| compound | space group | case | method | BSE refractive index at 589 nm | measured |
|---|---|---|---|---|---|
| β-Ge$_{3}$N$_{4}$ | P6$_{3}$/m, no. 176 | sheared by +3.6% between the [1$\bar{1}$00] and [11$\bar{2}$0] axes | HSE06+BSE | 2.210 | unstrained Ge3N4 (Fd-3m): refractive index 2.4 (Brillouin scattering combined with laser ultrasonics) |
| cubic ScPb$_{2}$TaO$_{6}$ | Fm$\bar{3}$m, no. 225 | under 3 GPa pressure | HSE06+BSE | 2.656 | ScPb2TaO6 (perovskite) at ambient pressure: refractive index 2.471 (single crystal, at 633 nm, prism critical angle) |
| SiN | Pnnm, no. 58 | - | G0W0+BSE | 2.252 | SiN (phase not stated): refractive index 2.2 (at 1550 nm, LPCVD film, nominal composition) |
| orthorhombic BeSiN$_{2}$ | Pna2$_{1}$, no. 33 | - | HSE06+BSE | 2.146 | - |
| Ba$_{2}$Si$_{3}$O$_{8}$ | C2/m, no. 12 | in the unit cell of Sr$_{2}$Si$_{3}$O$_{8}$ | HSE06+BSE | 1.925 | unstrained Ba2Si3O8 (orthorhombic): refractive index 1.62 (single crystal, at 589 nm, least principal value) |
| Zn$_{3}$SiSe$_{2}$F$_{6}$ | P$\bar{3}$m1, no. 164 | - | HSE06+BSE | 2.091 | - |
| La$_{3}$Y$_{2}$LuO$_{9}$ | P3m1, no. 156 | -0.75% (10$\bar{1}$0) biaxial strain | HSE06+BSE | 2.155 | - |
| InGaO$_{3}$ | Cmc2$_{1}$, no. 36 | +2% (010) biaxial strain | HSE06+BSE | 2.052 | - |
| SrHOBr | P6$_{3}$mc, no. 186 | - | HSE06+BSE | 1.898 | - |
| BaSiO3 | P212121 | -3.6% biaxial strain in the (100) plane, other dimensions held | HSE06+BSE | 1.806 | unstrained BaSiO3 (P212121): refractive index 1.67 |
| MgAlInSnO$_{6}$ | R3, no. 146 | - | HSE06+BSE | 1.974 | - |
| kyanite (Al$_{2}$SiO$_{5}$) | P$\bar{1}$, no. 2 | - | G0W0+BSE | 1.694 | refractive index 1.71 (kyanite, at 589 nm, birefringent) |
| HfO$_{2}$ | Pbcn, no. 60 | [001] axis strained by +1.5%, remaining dimensions unchanged | G0W0+BSE | 2.143 | unstrained HfO2 (phase not stated): refractive index 2.08 (at 600 nm, 298 K) |
| CsLi$_{3}$Ta$_{4}$O$_{12}$ | Im$\bar{3}$, no. 204 | - | HSE06+BSE | 2.530 | - |
| Sr$_{4}$ZnO$_{5}$ | I4, no. 79 | - | HSE06+BSE | 2.031 | - |
| CaGa2S4 | I422 | - | G0W0+BSE | 2.342 | - |